Computed values

HfW$_{2}$O$_{8}$ (C2, No. 5)
functional: r2SCANh
calculated direct gap E$_{g}$^dir: 4.27 eV
calculated fundamental gap including spin–orbit effects: 4.20 eV
mass density: 8.43 g/cc
signed distance to the hull of all other phases (positive above): 129 meV/atom

BaAgFe$_{4}$O$_{8}$ (C2/m, No. 12)
functional: r2SCAN+U
mass density: 5.15 g/cc

monoclinic CuF$_{2}$
functional: r2SCAN+rVV10
maximum local magnetic moment: 0.74 Bohr magnetons
magnetisation μ$_{0M}$: 0.00 T
energy advantage of parallel spin alignment over the best alternative arrangement: -25 meV per magnetic atom
measured: ordered moment = 0.75 μB (monoclinic distorted rutile, for Cu, neutron powder diffraction)

CrF$_{2}$ (Pbam, No. 55)
functional: r2SCANh
calculated direct gap E$_{g}$^dir: 3.78 eV
mass density: 3.72 g/cc
measured: CrF2 (monoclinic, P21/c): density = 3.79 g/cm³